Calculated properties

At the HSE06@PBE level, a two-dimensional crystal of SnSSe (both in-plane lattice constants changed by +2%) (remark: doubtful) shows an E_vac − E_CBM of 5.22 eV.
According to DFT (PBE), ZnMgBr₄ in #65 has a harmonic mean of the directional hole effective masses of 1.385 m₀.
According to DFT (PBEsol), GaScSb₂ in #156 has a V/N of 31.6 Å^3/atom.
According to DFT (PBEsol), Mg2GeO4 in P-3m1 has a V/N of 11.0 Å^3/atom. Measurements on Mg2GeO4 (Fd-3m) find a volume of 10.01 Å³/atom (diffraction).
According to Stillinger-Weber (force field), Zn3HgS2Se2 in Cm has a lowest zone-centre optic mode frequency (negative when imaginary) of 66.06 cm^-1.
According to r2SCAN+D3(BJ)-ATM, In₂Au₂SeS₃ in #5 (remark: doubtful) has a harmonic mean of the directional hole effective masses of 1.004 m₀.
According to DFT (PBEsol), TaCaO₃ in #221 has a density of states N(E) averaged over approximately E_F ± 0.2 eV of 0.227 states/eV per atom.
At the vdW-DF2 level, Hg₂Pt in #123 (-3% axial strain in the [110] direction) shows a density of states N(E) averaged over approximately E_F ± 0.2 eV of 0.312 states/eV per atom, an E_strain of 2.078 meV atom⁻¹ and a uniaxial stress (tension positive) of -0.801 GPa.
At the PET-OMat-S (machine-learned potential) level, ZnCdSSe in #160 (under biaxial strain of +1% in the (0001) plane) shows a lowest zone-centre optic mode frequency (negative when imaginary) of 48.29 cm^-1.
At the SevenNet-0 (machine-learned potential) level, SnGe₃ in #160 (under biaxial strain of +0.5% in the (0001) plane) shows a V/N of 27.1 Å^3/atom.
At the PBE+D3(BJ) level, MoW₂TaS₈ in #25 shows a density of states N(E) averaged over approximately E_F ± 0.4 eV of 0.219 states/eV per atom.
At the PET-OMat-S (machine-learned potential) level, Al₂TlCAs in #99 (under biaxial strain of +3% in the (001) plane) shows a V/N of 21.7 Å^3/atom.
According to DFT (PBE), a two-dimensional crystal of GeAs₂STe₃ has a computed lowest direct band-gap energy E_dir of 0.392 eV.
At the MACE-MPA-0 (machine-learned potential) level, Ni₂PtIrSi₄ in #6 (under biaxial strain of -2.4% in the (100) plane) shows an E_strain of 14.28 meV atom⁻¹ and an average in-plane stress (σ_xx + σ_yy)/2 (tensile > 0) of -7.229 GPa.
According to PET-OMat-S (machine-learned potential), CrW₂Ta₂Hf in #12 (remark: without LO-TO splitting) has a highest Γ-point phonon frequency of 336 cm^-1.
According to DFT-LDA, AlRuLa₂O₆ in #225 (remark: doubtful: it includes the strain energy of another functional's geometry) has a formation energy per atom of -3.04 eV atom⁻¹.
At the DFT (PBEsol) level, Co₂Ir₂Ru in #139 shows a computed bandgap of 0.00 eV.
According to WC, FeMn₃La₄Si₄ in #25 (under biaxial strain of +1.5% in the (001) plane) has a net magnetization of 0.43 μB/atom.
At the LAK level, SnCSi₆ in #111 (under biaxial strain of -1% in the (001) plane) shows a computed lowest direct band-gap energy E_dir of 0.375 eV.
According to DFT (PBEsol), PbGe in #194 (at 4.5 GPa) has a computed bandgap of 0.00 eV.
At the DFT (PBE) level, Ga₂Zn₃O₆ in #160 shows a lowest zone-centre optic mode frequency (negative when imaginary) of 56.44 cm^-1.
At the PET-OMat-S (machine-learned potential) level, In6AsSb5 in P3m1 (+2% biaxial strain in the (0001) plane) shows a V/N of 36.4 Å^3/atom.
At the MACE-MPA-0 (machine-learned potential) level, InScLa₂O₆ in #123 shows a V/N of 14.0 Å^3/atom.
At the MACE-MPA-0 (machine-learned potential) level, MoHfB₄ in #47 shows a Hill shear modulus of 186.7 GPa and a Hill Young's modulus E_H of 450.6 GPa.